According to HISS, Sc2AsSe [P63/mmc] (with the lattice vectors of Sc2AsTe) has a near-Fermi-level density of states (DOS, window half-width ≈ 0.2 eV) of 0.461 states/eV per atom.
According to DFT (LDA), NiRhP [F-43m] has a near-Fermi-level density of states (DOS, window half-width ≈ 0.2 eV) of 0.536 states/eV per atom and a mean carrier speed at the Fermi energy of 4.507 10⁵ m/s.
According to SevenNet-l3i5 (machine-learned potential), Li4Si2SeS5 [P1] has a VRH shear modulus G of 14.09 GPa, an E_VRH of 36.17 GPa, a maximum zone-centre phonon frequency ω_max of the modelled cell of 559.4 cm⁻¹, a ΔE_mix vs. Cc Li2SiSe3 and Cc Li2SiS3 of -2.184 meV per atom, a ν_H of 0.284 and an aggregate compressional wave velocity V_P of 4.646 km s⁻¹.
At the DFT (r2SCAN) level, CoScH6 [R-3m] (remark: without LO-TO splitting) shows a top zone-centre optical mode of 2081 cm⁻¹.
According to DFT (r2SCAN), ZnCo2Sc3 [P4/mmm] has a calculated band gap of 0.00 eV.
According to RPA@r²SCAN, ZnSe [P63/mmc] has a ΔE relative to the ZB phase of 307.8 meV per atom.
According to optB86b-vdW, chalcopyrite silver aluminium telluride has a lowest optical phonon frequency at Γ (imaginary shown as negative) of 25.98 cm⁻¹.
According to r²SCAN+rVV10, Ge2TeSe4S2 [C2] (uniaxial strain ∥ [010]: -1%) has a mean atomic volume of 23.9 A^3/atom.
At the r²SCAN+rVV10 level, WZnSe4 [C2/c] (at 1.5 GPa) (remark: doubtful: the average over energy may be far from the value at the Fermi level itself, and can even change the other way) shows a near-Fermi-level density of states (DOS, window half-width ≈ 0.4 eV) of 0.268 states/eV per atom.
At the PET-OMAD-S (machine-learned potential) level, AuRhSe2 [R-3m] shows a VRH shear modulus G of 23.56 GPa, an E_VRH of 64.88 GPa, a C11 of 98.13 GPa, a C12 of 53.60 GPa, a C13 of 80.35 GPa and a C33 of 272.2 GPa.
According to hybrid DFT (HSE06), HfCs2Cl4Br2 [C2/m] has an E_f of -2.07 eV atom⁻¹.
At the DFT (r2SCAN) level, SrPbLaTaO6 [Cm] (on the lattice of BaSrLaTaO6) (remark: without LO-TO splitting) shows a top zone-centre optical mode of 755 cm⁻¹.
At the BEEF-vdW level, ordered PbSbO2Br0.5Cl0.5 [Amm2] (uniaxial strain ∥ [001]: +0.8%) shows a strain energy per atom of 0.081 meV per atom and a stress along the uniaxial loading direction (positive for tension) of 0.287 GPa.
According to vdW-DF3-opt2, MgZn3Ge4As8 [P1] (remark: doubtful: it includes the strain energy of another functional's geometry) has an E_f of -0.14 eV atom⁻¹.
At the DFT (r2SCAN) level, InTlNa2F6 [R3] shows an E_f of -2.70 eV atom⁻¹.
According to DFT (PBEsol), CaB2SiO6 [R-3] (biaxial ε_∥ = +1%, (11-20) plane) has a strain energy per atom of 1.700 meV per atom and an average in-plane stress (σ_xx + σ_yy)/2 (tensile > 0) of 2.850 GPa.
According to hybrid DFT (HSE06), Sn2Au2Ca [I4/mmm] has an E_f of -0.42 eV atom⁻¹.
According to MACE-MPA-0 (machine-learned potential), NaO2Cl [C2/c] (+0.5% uniaxial strain along [001]) has a strain energy per atom of 0.047 meV per atom and a stress along the uniaxial loading direction (positive for tension) of 0.184 GPa.
At the DFT (LDA) level, NaSrBa2 [P4mm] shows a near-Fermi-level density of states (DOS, window half-width ≈ 0.2 eV) of 1.392 states/eV per atom and a mean carrier speed at the Fermi energy of 2.256 10⁵ m/s.
According to DFT (r2SCAN), Au2ThRb2S4 [C2/m] (remark: doubtful) has a static dielectric constant ε_0 of 12.7.
At the HSEsol+SOC level, Nb2Ta [Cmcm] shows a calculated band gap of 0.00 eV.
When Pt2Si (I4/mmm) is measured, the formation enthalpy is -190 kJ/mol, or -0.64 eV/atom (298.15 K, calorimetry). At the DFT (r2SCAN) level, Pt2Si [P-62m] shows an E_f of -0.65 eV atom⁻¹.
At the HISS level, Sn3S2Se2Te2 [P3m1] shows a calculated band gap of 0.00 eV.
Experimentally, Zr2N2S (P63/mmc) has an optical gap of 2.9 eV (film, nanostructure, 99 nm, ellipsometry). According to rSCAN, Zr2N2S [I4/mmm] has a calculated band gap of 1.53 eV.